Computed values

| formula | space group | system | theory | result | observed |
|---|---|---|---|---|---|
| CuCd2GaTe4 | I-42m, #121 | - | a fit to the RPA's screening (on r²SCAN's bands) | inverse range of the screening 1.14 Å⁻¹ | - |
| CsZnP | P63/mmc | - | DFT-r2SCAN | volume 28.3 Å³ per atom | - |
| Li2FeSiO4 | Pmn21 | - | r²SCAN, with HSE06's ε∞ | largest longitudinal piezoelectric voltage coefficient 138.5 mV m/N; largest coupling of a longitudinal thickness vibration 12.1 %; largest coupling of a shear thickness vibration 13.4 %; largest harvesting figure e31,f²/ε 14.4 GPa | - |
| HfVO4 | P2/c, #13 | - | r²SCANh | formation energy -3.26 eV per atom | - |
| Li8TiS6 | P63cm, #185 | - | AMSET (on r²SCAN's bands) | mobility of electrons in the photodiode 1.0 cm²/(V s); mobility of holes in the photodiode 4.7 cm²/(V s) | - |
| Cd4BeTe5 | I-4, #82 | temperature: 300 | Boltzmann equation in the hybrid HSE06 | mean lattice thermal conductivity at 300 K by the Boltzmann equation in HSE06 4.29 W/(m K); lattice thermal conductivity in its worst direction at 300 K by the Boltzmann equation in HSE06 3.95 W/(m K); ratio of the best direction's lattice thermal conductivity to the worst's at 300 K by the Boltzmann equation in HSE06 1.13; mean width of the phonons, as a share of their frequency, at 300 K by the Boltzmann equation in HSE06 1.19 % | - |
| Heusler ScNi2Al | - | - | revTPSS | magnetic moment 0.00 μB per atom | - |
| Cd3SeS2 | Cc, #9 | - | DFT-r2SCAN | shear modulus 16 GPa; Young's modulus 45 GPa | - |
| Mg3Te2S | Cc, #9 | - | Boltzmann equation in r²SCAN+rVV10 | share of the lattice thermal conductivity that is tunnelling between modes at 300 K by the Boltzmann equation in r2SCAN 1.34 %; ratio of the best direction's lattice thermal conductivity to the worst's at 300 K by the Boltzmann equation in r2SCAN 1.20; lattice thermal conductivity in its worst direction at 300 K by the Boltzmann equation in r2SCAN 6.36 W/(m K); mean width of the phonons, as a share of their frequency, at 300 K by the Boltzmann equation in r2SCAN 0.91 %; mean lattice thermal conductivity at 300 K by the Boltzmann equation in r2SCAN 7.07 W/(m K); mean lattice thermal conductivity in r2SCAN with dispersion forces at 300 K in grains of 20 nm 1.62 W/(m K) | - |
| clinopyroxene MgGeO3 | C2/c | - | DFT-r2SCAN | calculated band gap 3.45 eV | MgGeO3 (Pbca): optical gap = 5.68 eV (polycrystal, 295 K, diffuse reflectance) |
| La3ZnO | Imma, #74 | - | r²SCAN with the coupling to phonons | Sommerfeld coefficient γ in r2SCAN, with any correction for spin-orbit coupling 12.82 mJ/(mol K²) | - |
| YPt2Zn4 | P42/mnm | (100) surface | DFT-r2SCAN | surface energy 1.21 J/m² | - |